Computed values

When CrI₂ (space group P2₁) (+4.5% equibiaxial strain in (010), other strain components zero) is calculated with PBE+D3(BJ) (remark: doubtful), the hole mass (harmonic mean over directions) is 2.175 m_e.

We ran PBE+U on Li₆FeB₄O₁₀ (space group P1̄) and found that its energy of formation is -2.58 eV per atom.

We ran LDA on MnRh (space group Pm3̄m) and found that its density of states within about 0.2 eV of the Fermi level is 0.789 states/eV per atom, its mean Fermi velocity is 4.330 10⁵ m/s, its spin polarisation near the Fermi level is 64.76 % and its largest spin moment on one atom is 3.195 μB. When MnRh (tetragonal CuAu (L1_0) type, P4/mmm) is measured, the ordered moment is 2.3 μB (for Mn, 77 K, neutron diffraction).

When Cu₃Ag₃Sn₂ (space group P4mm) is calculated with r²SCAN (remark: doubtful), the density of states within about 0.2 eV of the Fermi level is 0.311 states/eV per atom.

We ran PBE on cristobalite-type BPO₄ (space group I4̄) ((001) plane strained biaxially by -3%) and found that its energy relative to the unstrained cell is 6.410 meV/atom and its mean in-plane stress, positive in tension is -2.686 GPa.

We ran MACE-MPA-0 (machine-learned potential) on PtRuGeSi (space group Pmn2₁) (remark: doubtful: it relaxed to a cell whose proportions differ from the given one's by over 8%) and found that its volume is 15.2 Å³ per atom.

We ran PBE on AlBNAs (space group P3m1) and found that its density of states within about 0.2 eV of the Fermi level is 0.145 states/eV per atom.

When Ge₃Si (space group P4̄m2) (uniaxially strained by -0.75% along [100]) is calculated with Tersoff (force field), the volume is 21.8 Å³ per atom.

When Pt₄AgCuIn₂ (space group P4/mmm) is calculated with PBEsol, the density of states within about 0.2 eV of the Fermi level is 0.239 states/eV per atom.

We ran rev-vdW-DF2 on h-BN (space group P6₃/mmc) ((0001) plane strained biaxially by +1%) and found that its lattice constant a is 2.535 Å, its lattice constant c is 6.559 Å, its density is 2.258 g/cm³, its mean distance to the nearest neighbour is 1.464 Å, its shortest distance from B to its first shell of neighbours is 1.464 Å and its longest distance from B to its first shell of neighbours is 1.464 Å. In experiments on unstrained BN (hexagonal, P63/mmc), the density is 2.2 g/cm³. In experiments on unstrained BN (hexagonal, graphite-like, P63/mmc), a = 2.504, c = 6.674 Å.

We ran PBE on Ru₄Ge₃Si (space group R3) ((0001) plane strained biaxially by +2%) and found that its energy relative to the unstrained cell is 12.63 meV/atom and its mean in-plane stress, positive in tension is 7.005 GPa.

We ran PBEsol on ThTi2O6 (space group C2/c) (+1% uniaxial strain along [010], other dimensions held) (remark: without LO-TO splitting) and found that its top optical phonon is 715 cm⁻¹. Experiment gives unstrained ThTi2O6 (brannerite (monoclinic), C2/m) a highest zone-centre phonon of 765 cm⁻¹ (ceramic, Raman spectroscopy).

When LuYTa₂O₈ (space group C2) is calculated with MACE-MPA-0 (machine-learned potential), the lowest optical phonon at the zone centre (negative if imaginary) is 99.29 cm⁻¹.

When antifluorite Li₂Te (space group Fm3̄m) is calculated with PBE0@PBE, the calculated smallest direct gap is 4.563 eV.

We ran PBE on In₂NSb (space group P3m1) and found that its volume is 24.9 Å³ per atom.

When ThB₁₂ (space group Fm3̄m) is calculated with r2SCAN+SOC, the density of states within about 0.4 eV of the Fermi level is 0.122 states/eV per atom.

We ran PET-OMAD-S (machine-learned potential) on In₂Al₂N₃P (space group Pmm2) (uniaxially strained by +1.5% along [100]) and found that its volume is 14.9 Å³ per atom.

We ran PBE on CoAg₂Al₅ (space group P3̄m1) (uniaxially strained by +0.8% along [0001]) and found that its calculated band gap is 0.00 eV.

When Cs₂LiInBr₆ (space group P4/mmm) (P4/mmm-ordered, unlike-pair fraction 33%) is calculated with PET-MAD-S 1.6 (machine-learned potential), the energy relative to the Fm-3m order is 63.55 meV/atom.

We ran PBE on YSc₂AlN₄ (space group P2/m) and found that its elastic Debye temperature is 755.9 K.

We ran rVV10 on ReNBr (space group P6̄m2) and found that its density is 10.44 g/cm³, its mean distance to the nearest neighbour is 2.393 Å, its lattice constant a is 2.987 Å, its lattice constant c is 11.53 Å and its mean distance from the N site to its 3 nearest neighbours is 2.100 Å.

We ran r²SCAN on W₆Ir₅Pt (space group Pmm2) and found that its lattice constant a is 2.763 Å, its lattice constant b is 13.41 Å, its lattice constant c is 4.858 Å, its density is 20.84 g/cm³, its mean distance to the nearest neighbour is 2.722 Å and its shortest distance from Ir to its first shell of neighbours is 2.697 Å.

We ran MACE-MPA-0 (machine-learned potential) on Li₂Zn₂InSb (space group R3m) and found that its energy of formation is -0.22 eV per atom.

We ran r2SCAN+SOC on ZrPtS₄ (space group P1̄) (remark: doubtful: it includes the strain energy of another functional's geometry) and found that its energy relative to the P2/m order is -46.07 meV/atom.